Simulation summary

With DFT (r2SCAN), we obtain for PbTlSe2 (I-42m) a mean atomic volume of 28.5 A^3/atom.
Calculations on Th2Pb (Pnma) with DFT (r2SCAN) yield a net magnetic moment μ of 0.00 μB/atom.
With r2SCAN+rVV10, we obtain for LiTaOCl4 (C2/m) a net magnetic moment μ of 0.00 μB/atom.
With DFT (r2SCAN), we obtain for Pr3Mg2Au3Pb (Amm2) a formation energy from the elements of -0.76 eV/atom.
With r2SCAN, by a search for non-collinear orders, we obtain for PdMnAs (P-62m) a M_tot (noncollinear) of 4.07 μB per formula unit.
Calculations on ScTiH3 (P4/nmm) with DFT (r2SCAN) yield a mean atomic volume of 9.3 A^3/atom.
Calculations on Bi2Li4O5 (Cmcm) with DFT (r2SCAN) yield a r2SCAN electronic dielectric constant of 4.60.
Calculations on BiHf2 (I4/mmm) with rev-vdW-DF2 yield a mean atomic volume of 23.4 A^3/atom.
Calculations on Ca2PtO4 (Cmmm) with DFT (r2SCAN) yield a net magnetic moment μ of 0.00 μB/atom.
With DFT (r2SCAN), we obtain for weberite-type TaLa3O7(101) surface a surface energy per unit area of 0.88 J/m^2.
Calculations on Nb2CdBa3O9 (P-3m1) with DFT (r2SCAN) yield a static relative permittivity of 77.0.
With r2SCAN+D4, we obtain for NOF3 (P63mc) a net magnetic moment μ of 0.00 μB/atom.
With r2SCAN+rVV10, we obtain for HgBr (I4/mmm) a static relative permittivity of 14.0.
Calculations on SmOI (P4/nmm) (temperature: 300) with Boltzmann equation in r2SCAN+rVV10 yield an orientation-averaged phonon thermal conductivity at 300 K from r²SCAN Boltzmann transport calculations of 6.87 W/m-K, a lattice thermal conductivity along the least conductive direction at 300 K (BTE, r2SCAN) of 1.01 W/m-K, a lattice thermal conductivity anisotropy κ_max/κ_min at 300 K (dispersion-corrected r2SCAN) of 9.7, a mean relative phonon linewidth at 300 K (dispersion-corrected r2SCAN) of 1.3 % and a Wigner coherence term as a fraction of the total lattice thermal conductivity at 300 K (r2SCAN, Boltzmann transport) of 1 %.
With r2SCAN+rVV10, we obtain for ScY2LuCl6 (Cm) (remark: without LO-TO splitting) an ω_max(Γ) of 285 cm^-1.
Calculations on TiHfO4 (Cmm2) with DFT (r2SCAN) yield a density of 6.93 g cm⁻³, an energy above the lowest-energy combination of other phases of 54 meV/atom and an E_coh of 7.24 eV/atom. Measurements on TiHfO4 (Pbcn) find a density of 7.21 g/cm³.
With PBEsol, Reuss's bound at 300 K, we obtain for Ga4Er (Imma) a bulk modulus in the Reuss approximation at 300 K calculated with the PBEsol functional of 73.7 GPa.
Calculations on SnRh2 (Pnma) with DFT (r2SCAN) yield a mean atomic volume of 15.8 A^3/atom. Measurements on it find a volume of 15.94 Å³/atom (diffraction).
With DFT (r2SCAN), we obtain for Bi(CO3)(OH) (Pna21) a density of 4.97 g cm⁻³, an energy above the lowest-energy combination of other phases of 41 meV/atom and an E_coh of 4.68 eV/atom.
With DFT (r2SCAN), we obtain for PtK2As2 (Cmcm) a mean atomic volume of 28.2 A^3/atom.
With r2SCAN+rVV10, we obtain for hexagonal elpasolite Cs2NaAlF6 (R-3m) a frequency of the lowest-lying optic mode at the zone centre of 61 cm^-1 and a top of the phonon spectrum at Γ with the LO–TO correction applied of 641 cm^-1.
With HSE06+D3, we obtain for tetragonal BiOI a calculated smallest direct gap of 2.59 eV, a density of 8.40 g cm⁻³ and an energy above the lowest-energy combination of other phases of -55 meV/atom. As measured, BiOI (P4/nmm) has a smallest direct gap of 1.94 eV (298 K, optical absorption) and a density of 7.922 g/cm³.
Calculations on Cu4Se3S (P-43m) with DFT (r2SCAN) yield a density of 5.60 g cm⁻³, an energy above the lowest-energy combination of other phases of 14 meV/atom, an E_coh of 3.48 eV/atom and a DOS at the Fermi level of 0.80 per eV per atom.
Calculations on YCo2Al2C (P4/mmm) with DFT (r2SCAN) yield a formation energy from the elements of -0.29 eV/atom.